At the r2SCAN+rVV10 level, CsSnI4 (space group Cmcm, No. 63) shows an atomic volume of 45.5 Å³ per atom.

At the r²SCAN level, La6AuZn2 (space group Fmmm, No. 69) shows an atomic volume of 30.8 Å³ per atom.

At the r²SCAN level, BaMg2Au4Al (space group R-3m, No. 166) shows an atomic volume of 21.8 Å³ per atom.

At the r2SCAN+rVV10 level, MnN2O2 (space group P21/m, No. 11) shows an atomic volume of 15.4 Å³ per atom.

According to r²SCAN, Cs3EuSb2O6 (space group P-3m1) has an atomic volume of 22.8 Å³ per atom.

Experiment gives Cs3Er2I9 (P63/mmc) a volume of 46.21 Å³/atom (diffraction). At the r2SCAN+rVV10 level, Cs3Er2I9 (space group P63/mmc, No. 194) shows an atomic volume of 44.9 Å³ per atom.

At the r2SCAN+U+rVV10 level, Fr2MoI6 (space group Fm-3m, No. 225) shows an atomic volume of 42.3 Å³ per atom.

At the r2SCAN+rVV10 level, CaC (space group C2/m) shows an atomic volume of 22.2 Å³ per atom.

According to r²SCAN, Sc3Pd4Sn (space group P4/mmm) has an atomic volume of 17.8 Å³ per atom.

At the r²SCAN level, Fe4Pt5Ga (space group P4/mmm, No. 123) shows an atomic volume of 14.1 Å³ per atom.

Experimentally, Ce7O12 (R-3) has a volume of 15.64 Å³/atom (diffraction). According to r2SCAN+U, Ce7O12 (space group R-3) has an atomic volume of 15.7 Å³ per atom.

At the r²SCAN level, Cr5Ge3C (space group P63/mcm, No. 193) shows an atomic volume of 13.0 Å³ per atom.

According to r²SCAN, SrLaAl4 (space group F-43m, No. 216) has an atomic volume of 22.8 Å³ per atom.

At the r²SCAN level, Ni2Al (space group C2/m) shows an atomic volume of 11.2 Å³ per atom.

At the r2SCAN+rVV10 level, C12H16N2O4Se (space group C2) shows an atomic volume of 9.5 Å³ per atom.

According to r2SCAN+rVV10, BaAgScSe3 (space group Cmcm, No. 63) has an atomic volume of 25.1 Å³ per atom.